* O4RuW (#65): DFT (PBEsol) lattice parameter a 6.754 Å, cell parameter along the b axis 6.829 Å, unit cell dimension c 2.782 Å, density 9.031 g/cc, nearest-neighbor distance averaged over all atoms 1.956 Å, shortest nearest-neighbor distance 1.923 Å
* ordered W0.5Mo0.5Se1.5Te0.5 (#26), isolated sheet, 1L nanosheet: optB88-vdW cleavage energy E_cl 0.40 J/m²
* HfSSe (#12), isolated sheet, 1L nanosheet: PBE+D3(BJ) nearest-neighbor distance averaged over all atoms 2.583 Å, distance between the outermost atomic planes 3.249 Å, lattice parameter a 3.670 Å, cell parameter along the b axis 6.343 Å
* C40 tantalum disilicide: DFT (PBE) cell volume per atom 14.7 Å³ per atom; vs measured: volume 14.47 Å³/atom (diffraction)